DFT results

formula & symmetry & case & functional & remark & result & measured \\
\hline
Ti$_5$Te$_4$ & I4/m, #87 & - & LDA & - & DOS within ~0.4 eV of E$_F$ 0.876 states/eV per atom & - \\
corundum-type In$_2$O$_3$ & - & (0001)-oriented surface, 7.4 Å film & PBEsol+D3(BJ) & - & valence band maximum below the vacuum level 6.81 eV & In2O3 (Ia-3): ionisation energy = 8.15 eV \\
SeS & P4/mmm, #123 & (001)-oriented surface, 11.0 Å film & vdW-DF2 & doubtful: it includes the strain energy of another functional's geometry & surface energy γ 0.24 J/m2 & - \\
AlBAs2 & R3m & (11-20) surface, 5.6 Å film & PBE & - & mean nearest-neighbor separation 2.168 Å; height difference between the highest and lowest nuclei in the film 4.517 Å; minimum distance between any two atoms 2.059 Å & - \\
SrFe$_2$As$_2$ & I4/mmm, #139 & - & SevenNet-0 (machine-learned potential) & - & volume 18.4 A^3/atom & volume = 19.04 Å³/atom (diffraction) \\
ScSb$_3$Se$_2$Te$_4$ & - & Ti substitutional on Sb (Ti$_{\mathrm{Sb}}$) (site 2 of 3) in a sheet, 1 in 6 & HSE06 & doubtful & valence band maximum below the vacuum level 5.22 eV & - \\
TiMoSe4 & Pmma & sheet, 1 layer & PBE+D3(BJ) & - & cleavage energy 0.56 J/m2 & - \\
NaI & Fm-3m, #225 & - & HSE06 & - & calculated E$_g$^dir 4.710 eV & band gap = 5.9 eV (rock salt, mostly low-temperature values) \\
ordered In$_{0.8}$Al$_{0.2}$P$_{0.6}$As$_{0.4}$ & R3m, #160 & (11-20)-oriented surface, 6.2 Å film & HSE03 & - & calculated E$_{gap}$ 0.96 eV & - \\
ordered InTe$_{0.75}$S$_{0.25}$ & - & two-dimensional (2D) nanosheet & PBEsol & doubtful: it includes the strain energy of another functional's geometry & formation energy from the elements -0.31 eV/atom & - \\
MoSSe & P63mc & sheet, 1 layer & SevenNet-l3i5+D3(BJ) (machine-learned potential) & - & cleavage energy 0.51 J/m2 & - \\
TaN & P-3m1, #164 & F substitutional on N (F$_{\mathrm{N}}$), under -1.5% of biaxial strain in the (0001) plane, 1 in 18 & PBEsol & - & a 2.849 Å; lattice parameter c 5.954 Å; average distance from the dopant site to its 6 nearest neighbors 2.312 Å; relative change in volume per atom 0.944 % & - \\
wolframite-type ScTaO4 & P2/c & - & PBE & doubtful: it includes the strain energy of another functional's geometry & formation energy from the elements -3.26 eV/atom & - \\
SnSi$_2$Ge$_3$ & I-4m2, #119 & neutral missing Sn atom (v$_{\mathrm{Sn}}$), 30-atom cell & r2SCAN & - & calculated energy gap between occupied and unoccupied states 0.000 eV & - \\
ordered Cd$_{0.25}$Hg$_{0.75}$S$_{0.25}$Te$_{0.75}$ & Pmm2, #25 & - & MACE-MPA-0 (machine-learned potential) & - & modulus of rigidity (Hill average) 13.51 GPa; E$_{Hill}$ 36.10 GPa; Poisson's ratio from the Hill-averaged bulk and shear moduli 0.336; polycrystalline longitudinal sound velocity 2.832 km s⁻¹; transverse sound velocity v$_t$ of the polycrystalline aggregate 1.408 km s⁻¹; Θ$_D$ (elastic) 144.7 K & - \\
Sc2GaAlN4 & P3m1 & - & PET-MAD-S 1.6 (machine-learned potential) & - & formation energy from the elements -1.48 eV/atom & - \\